When an ultrathin sheet of zirconium nitride bromide (ZrNBr) (+1% in-plane biaxial strain) is calculated with LDA, the theoretical E_g is 1.66 eV.
We ran GGA-PBE on Ti2NbTaSi4 (Pmmm, #47) ((010) biaxial strain, ε = +0.8%) and found that its theoretical E_g is 0.00 eV.
When TiSeN2S (I-4m2, #119) (constrained to the ZrSeN2S lattice) is calculated with GGA-PBE, the theoretical E_g is 0.00 eV.
When Sr2RuSnO6 (I4/m, #87) (P = 2.5 GPa) is calculated with r²SCAN (remark: doubtful: the gap is so narrow that the bands may be crossed or inverted), the theoretical E_g is 0.13 eV.
We ran HSE06 on Cd4TeSe3 (P-43m, #215) and found that its theoretical E_g is 1.45 eV.
We ran HSEsol on Ca3Zn6As3BiP2 (P31m, #157) (+1.6% axial strain along [11-20] at fixed cross-section) and found that its theoretical E_g is 0.90 eV.
We ran revPBE on an ultrathin sheet of Bi2Sc2SeS3Te2 and found that its theoretical E_g is 0.82 eV.
Measurements on AlSb (F-43m) find a band gap of 1.65 eV (indirect). When aluminum antimonide (AlSb) (Cm, #8) (P1 before optimization) is calculated with GGA-PBEsol, the theoretical E_g is 0.00 eV.
We ran HSE06@PBE on ZnSnO2 (P4mm, #99) and found that its theoretical E_g is 2.18 eV.
When unstrained SnSe (Pnma) is measured, the band gap is 0.9 eV (indirect). We ran rev-vdW-DF2 on α-SnSe (Pnma) (+2.4% biaxial strain in the (100) plane, other dimensions held) and found that its theoretical E_g is 0.73 eV.
When Mg3CdO4 (Pm-3m, #221) (ε_biax = -1.5% in the (111) plane, all other strains zero) is calculated with HSE06, the theoretical E_g is 2.71 eV.
When WSiC2 (P63mc, #186) (ε_biax = -3% in the (0001) plane, all other strains zero) is calculated with GGA-PBEsol, the theoretical E_g is 0.00 eV.
As measured, CsF (Fm-3m) has a band gap of 10.0 eV. We ran B3PW91 on cesium fluoride (CsF) (P63/mmc, #194) and found that its theoretical E_g is 7.10 eV.
We ran HSE06+D3(BJ)-ATM on Lu2ScTiO6 (I4/m) and found that its theoretical E_g is 0.00 eV.
We ran rev-vdW-DF2 on VWO4 (I-4m2, #119) and found that its theoretical E_g is 0.00 eV.
Experiment gives TaFeSb (F-43m) a band gap of 0.53 eV (room-temperature FTIR reflectance). When half-Heusler TaFeSb is calculated with PBE0, the theoretical E_g is 2.35 eV.